{"formula": "K2CO3", "sg": "C2/c", "xc": "DFT (r2SCAN)", "V/N [Å^3/atom]": 20.1, "experiment": "K2CO3 (P21/c): volume 15.71 Å³/atom (diffraction)"}
{"formula": "CrB-type PrGa", "xc": "DFT (r2SCAN)", "ΔHf [eV atom⁻¹]": -0.69}
{"formula": "potassium azide (KN3)", "sg": "C2/m", "xc": "DFT (r2SCAN)", "decomposition energy ΔEd (compound minus competing phases) [meV per atom]": 23}
{"formula": "Bi1 Mn2 Sb1", "sg": "P-6m2", "case": "transition: Curie", "xc": "PBE linear response", "paramagnetic Curie temperature θp from linear-response theory [K]": 733, "spin-wave bandwidth (linear response) [meV]": 163}
{"formula": "rubidium tetrachloroplatinate(II) (Rb2PtCl4)", "sg": "P4/mmm", "case": "compare: mixture", "xc": "RPBE against the same mixture", "energy above the competing-phase mixture (RPBE) [meV per atom]": -42}
{"formula": "K2 Ni1 O2", "sg": "I4/mmm", "xc": "r2SCAN+rVV10", "bulk modulus K [GPa]": 37}
{"formula": "Ag1 F6 Fe1 Li1", "sg": "C2", "xc": "r2SCAN+U", "V/N [Å^3/atom]": 12.9}
{"formula": "HgV2O6", "sg": "I4/mmm", "xc": "r2SCAN+U", "total magnetic moment per atom [μB per atom]": 0.00}
{"formula": "Be2 Pt2 S5 Zn1", "sg": "I-4m2", "xc": "HSEsol", "calculated direct gap Eg^dir [eV]": 2.49, "theoretical density [g/cc]": 6.30}
{"formula": "F3 H2 Na1", "sg": "Cmcm", "xc": "DFT (PBE)", "V/N [Å^3/atom]": 12.2}
{"formula": "xenotime yttrium orthophosphate", "xc": "DFT (LDA)", "ΔHf [eV atom⁻¹]": -3.41}
{"formula": "Br6 Mn1 V1", "sg": "C2", "xc": "r2SCAN+U+rVV10", "remark": "the magnetic order is undecided", "total magnetic moment per atom [μB per atom]": 0.75}